DFT results

formula	symmetry	system	method	remark	result	measured
MgCN2	I-42d	B substituting for C, 1 in 8	LDA	doubtful: it includes the strain energy of another functional's geometry	substitution energy 1.1 eV	-
Hf2Se3Te	P2/m	-	r2SCAN+D3(BJ)	-	lattice parameter a 6.579 Å; lattice constant b 3.795 Å; lattice parameter c 12.88 Å	-
Cu5In	Cmmm	substitutional Ni on the Cu site (site 1 of 3), sublattice concentration 1/30	LDA	-	electronic density of states near the Fermi level (within about 0.4 eV) 0.315 states/eV per atom	-
Sr2Pt2InSn3	Cm	-	MGGAC	-	computed energy band gap 0.0 eV	-
Cu2C3S3	P-1	Al substituting for C (site 1 of 3), 1 in 12	r2SCAN	-	electronic density of states near the Fermi level (within about 0.4 eV) 0.234 states/eV per atom	-
LaAg2Al2	Cmme	Li substituting for Ag (4-fold site), 1 in 12	PET-OMAD-S (machine-learned potential)	doubtful: it relaxed to a cell whose proportions differ from the given one's by over 8%	substitution energy 0.4 eV	-
BaSrScTiO6	F-43m	-	HSE06	-	bulk modulus B0 157 GPa	-
beta-gallium(II) sulfide	-	substitutional Zr on the Ga site, sublattice concentration 1/16	HSE06+D3(BJ)	-	computed largest gap near EF 1.384 eV; computed energy of the lowest unoccupied state relative to the highest occupied state 0.000 eV; total magnetization of the cell 1 Bohr magnetons; highest spin moment of any atom 0.521 Bohr magnetons	undoped GaS (P63/mmc): band gap = 2.5 eV
LiSc2RuO6	P21/c	neutral Ru vacancy, 40-atom host supercell, chemical potentials taken from the elemental phases	vdW-DF2	not the ground state; doubtful: it includes the strain energy of another functional's geometry	E_f 6.1 eV	-
La2Ta2O5Se2	I4/mmm	-	r2SCAN	-	lattice parameter a 4.083 Å; lattice parameter c 23.41 Å; volumetric mass density 7.466 g/cc; mean NN distance 2.244 Å; min. internuclear distance 1.884 Å	-
MnHfF6	Fm-3m	neutral Mn on the Hf site, supercell size: 32 atoms	HISS	doubtful	computed largest gap near EF 2.542 eV	-
(110)-oriented TiVMoCo surface	F-43m	thickness t = 8.4 Å	r2SCAN	-	E_surf 2.7 J/m2	-
Y2InN	Cmcm	(110) surface, 10.3 Å film	r2SCAN	-	work function φ 3.1 eV	-
SrCa2Zn9	C2/m	-	PBEsol	-	electronic density of states near the Fermi level (within about 0.4 eV) 0.425 states/eV per atom	-
VRuCoSi3	R3m	-	HSE06	-	electronic density of states near the Fermi level (within about 0.4 eV) 0.355 states/eV per atom	-
Zr4Os	P-1	-	BEEF-vdW	-	electronic density of states near the Fermi level (within about 0.4 eV) 1.106 states/eV per atom	-
(100)-oriented Sc2Co2Si surface	Immm	thickness t = 3.8 Å	HISS	-	work function φ 3.6 eV	-
SiO2	Pnnm	-	PBE0	-	computed largest gap near EF 8.148 eV; computed energy of the lowest unoccupied state relative to the highest occupied state 8.148 eV	SiO2 (phase not stated): band gap = 9.0 eV (300 K)
YHfNi	P4/nmm	neutral Y self-interstitial, supercell size: 24 atoms	r2SCAN	doubtful: a label or description may not fit the structure that was computed	displacement d_max of the most displaced host atom 2.251 Å	-
Zr3Fe2Au	P4/mmm	-	PBEsol	-	V/N 17 Å³ per atom	-
Ti2Pd3	C2/m	Mg substituting for Pd (next to 7 Pd and 5 Ti), 1 in 18	HSE06	-	substitution energy 1.2 eV	-
CaSnO3	R-3	Pb substituting for Sn, 1 in 8	LC-ωPBE	-	computed largest gap near EF 9.863 eV; computed energy of the lowest unoccupied state relative to the highest occupied state 9.863 eV	undoped CaSnO3 (R-3): band gap = 4.4 eV (powder, optical absorption)
(11-20)-oriented Rb4PtAs2 surface	R-3m	thickness t = 11.6 Å	AM05	doubtful: it includes the strain energy of another functional's geometry	E_surf 0.3 J/m2	-
ZrTi2SnS8	P2/m	neutral Sn self-interstitial, 24-atom host supercell, chemical potentials taken from the elemental phases	r2SCAN+D3(BJ)	-	E_f 0.5 eV	-
(010)-oriented B4PAs2Sb surface	Cm	thickness t = 5.1 Å	PBEsol+D3(BJ)	-	work function φ 5.5 eV	-
SnFBr	P21/m	free-standing 2D crystal, layer count 2	rVV10	doubtful: the cells may differ in a second way, such as a distortion that only some of them made, so their differences needn't come from the stated change	valence band maximum below the vacuum level 5.6 eV	-
CaPd2Ag4	I4/mmm	neutral Ag vacancy, 28-atom host supercell, chemical potentials taken from the elemental phases	PBEsol	-	E_f 0.8 eV	-
YNi4Sn6	I-42m	-	PET-OMat-S (machine-learned potential)	-	wavenumber of the lowest-lying optical phonon at the Brillouin zone centre (negative if imaginary) 47.61 1/cm	-
MnTeMoO6	-	Cl substituting for O (3-fold site) in a sheet, 1 in 24	HSE06	not the ground state; doubtful	valence band maximum below the vacuum level 6.2 eV	-
chalcopyrite silver indium sulfide	I-42d	substitutional Ta on the In site, sublattice concentration 1/8	vdW-DF	doubtful: the moment doesn't fit the electron count, so bands are partly filled on this k-mesh	total magnetization of the cell 1.777 Bohr magnetons; highest spin moment of any atom 1.025 Bohr magnetons	-
Mn3Pd7	C2/m	-	PBEsol	not the ground state	lattice parameter a 13.93 Å; lattice constant b 3.901 Å; lattice parameter c 5.426 Å; volumetric mass density 10.53 g/cc; mean NN distance 2.653 Å; β angle of the conventional unit cell 103.4 deg	-
(11-20)-oriented Zr4CuC2N surface	R-3m	thickness t = 4.9 Å	HSE06	doubtful: it includes the strain energy of another functional's geometry	E_surf 2.6 J/m2	-